DFT results

crystal & space group & system & theory & remark & highest Γ-point phonon frequency [cm^-1] & measured \\
\hline
Cs$_3$TaS$_2$Po$_2$ & Fmm2 & - & r²SCAN & without LO-TO splitting & 436 & - \\
PdSbAs & Pmn2$_1$ & +0.8% (001) biaxial strain & SevenNet-0 (machine-learned potential) & doubtful: it relaxed to a cell whose proportions differ from the given one's by over 8%; without LO-TO splitting & 185 & - \\
Al3PSb2 & P3m1 & - & r²SCAN & without LO-TO splitting & 438 & - \\
In$_2$AlAs$_2$P & Cm & - & PET-OMat-S (machine-learned potential) & without LO-TO splitting & 396 & - \\
LiNbO3-type zinc metastannate & R3c & +2% (11-20) biaxial strain & r²SCAN & without LO-TO splitting & 680 & - \\
beta-yttrium disilicate & C2/m & +2% (001) biaxial strain & GGA-PBEsol & without LO-TO splitting & 1030 & - \\
zinc metagermanate (ZnGeO$_3$) & R-3c & - & GGA-PBEsol & without LO-TO splitting & 754 & - \\
In$_2$AlP$_2$As & Cm & P = 1 GPa & GGA-PBEsol & without LO-TO splitting & 411 & - \\
Ca$_2$Pt$_5$AuAl$_4$ & Cmmm & - & CHGNet 0.3.0 (machine-learned potential) & without LO-TO splitting & 331 & - \\
CaSn2 & P-3m1 & +4.5% uniaxial strain along [11-20] & LDA & without LO-TO splitting & 165 & - \\
V5Pd & Cmmm & -2.25% uniaxial strain along [001], other dimensions held & r²SCAN & without LO-TO splitting & 302 & - \\
Ir2Hg5 & C2/m & - & GGA-PBEsol & without LO-TO splitting & 179 & - \\
ZrCuGa2 & P4/mmm & at 1.5 GPa & PET-MAD-S 1.6 (machine-learned potential) & without LO-TO splitting & 261 & - \\
Ga$_2$AlAs$_3$ & I-4m2 & - & r²SCAN & without LO-TO splitting & 381 & - \\
alpha-TiAu & - & [110]–[001] shear strain: +1.12% & GGA-PBEsol & without LO-TO splitting & 290 & - \\
Pt$_2$Pd$_3$ & I4/mmm & +1.5% (110) biaxial strain & r²SCAN & without LO-TO splitting & 197 & - \\
SnZn$_4$SSe$_4$ & R3m & - & r²SCAN & without LO-TO splitting & 286 & - \\
LaNiGa5 & P4/mmm & - & HSE & without LO-TO splitting & 220 & - \\
Hf$_2$WIn & P4/mmm & - & PET-OMat-S (machine-learned potential) & without LO-TO splitting & 166 & - \\
Hg$_2$Zn$_3$Se$_4$Te & R3m & +0.5% (0001) biaxial strain & SevenNet-l3i5+D3(BJ) (machine-learned potential) & without LO-TO splitting & 214 & - \\
BaSrBi$_2$O$_2$Te$_3$ & Cm & in the BaSrBi$_2$O$_2$Se$_3$ lattice & r²SCAN & without LO-TO splitting & 517 & - \\
VFeCoGe & F-43m & in the VFeCoSi lattice & SevenNet-l3i5 (machine-learned potential) & without LO-TO splitting & 228 & - \\
calcium pyrovanadate (Ca$_2$V$_2$O$_7$) & P-1 & -1% (001) biaxial strain & GGA-PBEsol & without LO-TO splitting & 933 & - \\
FeIr$_2$Cd$_3$ & P4/mmm & in the FeIr$_2$Al$_3$ lattice & BEEF-vdW & without LO-TO splitting & 333 & - \\
HfTiNS & P-3m1 & - & MACE-MPA-0 (machine-learned potential) & without LO-TO splitting & 451 & - \\
barium fluoride (BaF$_2$) & P-62m & - & GGA-PBEsol & without LO-TO splitting & 346 & BaF2 (fluorite, Fm-3m): highest zone-centre phonon = 240.9 cm⁻¹ (single crystal, 300 K, Raman spectroscopy) \\
Ti4Bi2Sb5As & Amm2 & +2.4% biaxial strain in the (010) plane, other dimensions held & r²SCAN & without LO-TO splitting & 245 & - \\
BeZnSn$_2$N$_4$ & I-4 & - & GGA-PBEsol & without LO-TO splitting & 642 & - \\
SrIn2H2 & P-3m1 & - & HSE & without LO-TO splitting & 1281 & - \\
LuAu$_4$ & I4/mmm & - & r²SCAN & without LO-TO splitting & 170 & - \\
YAlCO & R-3m & - & SevenNet-l3i5+D3(BJ) (machine-learned potential) & without LO-TO splitting & 716 & - \\
RbAgCaH$_4$ & I4mm & in the RbKCaH$_4$ lattice & GGA-PBEsol & without LO-TO splitting & 1476 & - \\